Calculated properties

BaPdInSn (space group #160)
functional: GGA-PBEsol
energy of formation: -0.6 eV per atom

HfW<sub>2</sub>N<sub>2</sub> (space group #71)
functional: PET-MAD-S 1.6 (machine-learned potential)
shear modulus (Hill average): 115.5 GPa
Young's modulus (Hill average): 306.6 GPa
Poisson's ratio (Hill average): 0.327
longitudinal speed of sound in a polycrystal: 5.321 km/s
transverse speed of sound in a polycrystal: 2.697 km/s
elastic Debye temperature: 393.0 K

Cs<sub>5</sub>CuO<sub>2</sub>Te (space group #123)
functional: GGA-PBEsol
elastic constant C33: 38.10 GPa
elastic constant C44: 4.76 GPa
Poisson's ratio (Hill average): 0.339
longitudinal speed of sound in a polycrystal: 2.580 km/s
transverse speed of sound in a polycrystal: 1.275 km/s
elastic Debye temperature: 128.8 K

AuInAg<sub>2</sub> (space group #99)
functional: HISS+SOC
calculated band gap: 0.0 eV

PdAuIn<sub>4</sub> (space group #123)
functional: GGA-PBEsol
resistivity times mean free path, ρλ (along c): 11.24 10⁻¹⁶ Ω m²

CaPb<sub>3</sub> (space group #221)
functional: r²SCAN
lattice constant a: 4.920 Å
density: 9.228 g/cm³
mean distance to the nearest neighbour: 3.479 Å
mean distance from Ca to its 12 nearest neighbours: 3.479 Å
measured: a = 4.9 Å (cP4)

BaCd<sub>2</sub>AuZn (space group #107), at the lattice parameters of BaMg<sub>2</sub>AuZn
functional: GGA-PBEsol
resistivity times mean free path, ρλ (along c): 14.25 10⁻¹⁶ Ω m²

Mo<sub>2</sub>AlNi (space group #65)
functional: GGA-PBEsol
lowest optical phonon at the zone centre (negative if imaginary): 18.65 cm⁻¹

ordered Hf<sub>0.5</sub>Ti<sub>1.5</sub>CN (space group #139)
functional: PET-OMAD-S (machine-learned potential)
energy of formation: -1.5 eV per atom

LaZnGe<sub>2</sub>Si (space group #107)
functional: r²SCAN
density: 6.205 g/cm³
mean distance to the nearest neighbour: 2.652 Å
lattice constant a: 4.695 Å
lattice constant c: 9.169 Å
mean distance from the Ge site to its 4 nearest neighbours: 2.583 Å

VIrAl<sub>2</sub> (space group #123)
functional: HSE
density of states within about 0.2 eV of the Fermi level: 0.483 states/eV per atom
mean Fermi velocity: 5.103 10⁵ m/s

Cs4ZnSb2 (space group R-3m)
functional: GGA-PBEsol
remark: without LO-TO splitting
top optical phonon: 276 cm⁻¹

PtSn<sub>2</sub>S<sub>3</sub>Se<sub>3</sub> (space group #156)
functional: DFT-LDA
remark: doubtful: the gap is so narrow that the bands may be inverted
hole mass (harmonic mean over directions): 1.123 m_e

Ti<sub>2</sub>Zn (space group #189)
functional: HSEsol
remark: doubtful: the cell's symmetry or starting geometry may have kept it from a lower structure
volume: 16 Å³ per atom

Nb2Ru5Ir (space group Amm2)
functional: GGA-PBEsol
remark: without LO-TO splitting
top optical phonon: 222 cm⁻¹

Ga2O3 (space group Pbcn), +1% uniaxial strain along [001]
functional: HSE
volume: 9 Å³ per atom
measured: unstrained Ga2O3 (C2/m): volume = 10.44 Å³/atom (273 K, diffraction)